First-principles data

compound & space group & system & experimental value & theory & remark & result \\
\hline
CuAu-ordered Al$_{0.5}$Ga$_{0.5}$As & - & - & - & GFN1-xTB (tight binding) & - & mean atomic volume 22.8 A^3/atom \\
yttrium lead sulfide Y$_3$PbS$_4$ & Pm-3m & - & - & PET-OMAD-S (machine-learned potential) & - & enthalpy of formation -1.65 eV atom⁻¹ \\
InB3N4 & P-43m & +0.75% biaxial strain in the (001) plane & - & GFN1-xTB (tight binding) & doubtful & conduction-band effective mass 0.65 m_0 \\
intermetallic AgCuPt & F-43m & - & - & GGA-PBEsol & - & bulk elastic modulus 147 GPa \\
stishovite (SiO2) & P42/mnm & +2% uniaxial strain along [110] & - & PBEsol+D3(BJ) & - & strain energy per atom 5.584 meV/atom; uniaxial stress σ (positive in tension) 11.09 GPa \\
MgZnSSe & Pmm2 & +2.4% biaxial strain in the (010) plane & - & HSE06@PBE & - & calculated energy band gap 2.85 eV \\
octalithium plumbate & R-3 & - & - & PET-MAD-S 1.6 (machine-learned potential) & - & lattice thermal conductivity at 300 K, averaged over x, y and z 3.538 W/(m K); lattice contribution to the thermal conductivity normal to the c axis at 300 K 3.456 W/(m K); lattice thermal conductivity κ$_L$ along c at 300 K 3.700 W/(m K); Tr(κ$_L$)/3 at 300 K with zero isotopic mass variance 3.544 W/(m K) \\
rock-salt calcium selenide & Fm-3m & - & a = 5.91 Å (host lattice for dilute Eu2+ doping), density = 3.82 g/cm³ & GGA-PBEsol & - & lattice parameter a 5.876 Å; density ρ 3.898 g/cm^3; mean nearest-neighbour distance 2.938 Å; average nearest-neighbor distance around Se (CN = 6) 2.938 Å \\
titanium niobium carbide TiNbC & R3m & - & - & PET-MAD-S 1.6 (machine-learned potential) & - & lowest zone-centre optic mode frequency (negative when imaginary) 217.7 cm-1 \\
intermetallic TaWAl$_6$ & Cmmm & - & - & PET-OMat-S (machine-learned potential) & - & bulk elastic modulus 131 GPa \\
A15 V$_3$Ir & - & - & - & MACE-MPA-0 (machine-learned potential) & without LO-TO splitting & top zone-centre optical mode 214 cm-1 \\
fluorite-type lutetium dihydride & - & - & - & r²SCAN & - & bulk elastic modulus 97 GPa \\
GeC & R-3m & +1% uniaxial strain along [1-100] & - & HSEsol & - & calculated E$_g$ (direct) 2.411 eV \\
cubic diamond (carbon) & - & +1.6% biaxial strain in the (001) plane & unstrained C (Fd-3m): thermal conductivity = 2400 W/(m K) (single crystal, 295 K); unstrained C (diamond, Fd-3m): thermal conductivity = 2000 W/(m K) & PET-OMAD-S (machine-learned potential) & - & lattice thermal conductivity at 300 K, averaged over x, y and z 1803 W/(m K); lattice contribution to the thermal conductivity normal to the c axis at 300 K 1813 W/(m K); lattice thermal conductivity κ$_L$ along c at 300 K 1783 W/(m K); Tr(κ$_L$)/3 at 300 K with zero isotopic mass variance 2438 W/(m K) \\
B$_2$AlPSb$_2$ & I-4m2 & - & - & PET-OMat-S (machine-learned potential) & - & lowest zone-centre optic mode frequency (negative when imaginary) 72.20 cm-1 \\
intermetallic TiRh$_2$In & Fm-3m & - & - & LDA & - & mean atomic volume 14.9 A^3/atom \\
copper dialuminide & Cmcm & - & - & GGA-PBEsol & without LO-TO splitting & top zone-centre optical mode 350 cm-1 \\
cubic ReO3 & Pm-3m & - & - & r²SCAN & doubtful & density of states within about 0.2 eV of the Fermi energy 0.212 states/eV per atom \\
gallium phosphide & - & - & Poisson's ratio = 0.31 (single crystal), longitudinal speed of sound = 6.32 km/s (298 K), transverse speed of sound = 3.75 km/s, Debye temperature = 468 K (zincblende) & GGA-PBEsol & - & Hill-averaged Poisson ratio 0.239; longitudinal acoustic velocity (polycrystalline average) 6.125 km/s; isotropic aggregate V$_S$ 3.586 km/s; θ$_D$ from the mean sound velocity 435.5 K \\
niobium phosphide & P-6m2 & - & NbP (I41md): resistivity = 73 μΩ cm (300 K) & r²SCAN & doubtful & room-temperature resistivity 23.3 μΩ-cm \\
RuIrGeSi & P4mm & - & - & GGA-PBE & - & density of states within about 0.2 eV of the Fermi energy 0.465 states/eV per atom; average Fermi velocity 5.073 10⁵ m/s \\
rhombohedral cadmium titanate & - & - & - & PET-OMat-S (machine-learned potential) & - & lattice thermal conductivity at 300 K, averaged over x, y and z 4.313 W/(m K); lattice contribution to the thermal conductivity normal to the c axis at 300 K 4.351 W/(m K); lattice thermal conductivity κ$_L$ along c at 300 K 4.237 W/(m K); Tr(κ$_L$)/3 at 300 K with zero isotopic mass variance 4.350 W/(m K) \\
cadmium telluride & P6$_3$/mmc & - & CdTe (F-43m): formation enthalpy = -92.5 kJ/mol, or -0.479 eV/atom (single crystal, 298 K) & MACE-MPA-0 (machine-learned potential) & - & enthalpy of formation -0.29 eV atom⁻¹ \\
rock-salt potassium fluoride & - & - & band gap = 11.0 eV & r²SCAN & - & calculated E$_g$ (direct) 6.911 eV \\
In4PN3 & P-43m & - & - & GGA-PBEsol & - & density ρ 6.245 g/cm^3; mean nearest-neighbour distance 2.233 Å; lattice parameter a 5.211 Å; average nearest-neighbor distance around P (CN = 4) 2.430 Å; average nearest-neighbor distance around N (CN = 4) 2.205 Å \\
intermetallic Ru$_5$Ir & R32 & - & - & GGA-PBEsol & - & c$_{33}$ 719.8 GPa; c$_{44}$ 197.2 GPa; orientationally averaged unscreened plasma frequency 7.979 eV; intraband plasma frequency ω$_p$ (E ∥ ab) 7.667 eV; c-axis Drude plasma frequency 8.571 eV; ⟨ρλ⟩ (orientational average) 5.233 10⁻¹⁶ Ω m² \\
intermetallic TiAg$_3$ & P4/mmm & - & - & EAM (force field) & - & modulus of rigidity (Hill average) 29.88 GPa; E$_{Hill}$ 81.74 GPa; c$_{11}$ 166.2 GPa; c$_{12}$ 60.43 GPa; c$_{13}$ 89.89 GPa; c$_{33}$ 117.5 GPa \\
rock-salt magnesium selenide & - & - & MgSe (zinc blende, F-43m): band gap = 4.05 eV (300 K) & revPBE & - & calculated energy band gap 1.83 eV \\
intermetallic Pd$_2$CuAu & P3m1 & - & - & optB88-vdW & - & density of states within about 0.2 eV of the Fermi energy 0.762 states/eV per atom; average Fermi velocity 4.118 10⁵ m/s \\
gallium aluminum nitride GaAl$_2$N$_3$ & I4/mmm & -2.25% biaxial strain in the (100) plane, other dimensions held & GaAl2N3 (alloy, P63mc): band gap = 4.87 eV (film, optical transmittance and reflectance) & r²SCAN & - & calculated energy band gap 3.68 eV \\
LiMgN & F-43m & - & LiMgN (alloy, Fm-3m): band gap = 3.3 eV & GW (G₀W₀@PBE) & - & calculated E$_g$ (direct) 3.662 eV \\
vacancy-ordered double perovskite cesium hexachlorostannate & - & - & optical gap = 4.66 eV (diffuse reflectance) & GW (G₀W₀@PBE) & - & calculated E$_g$ (direct) 5.236 eV \\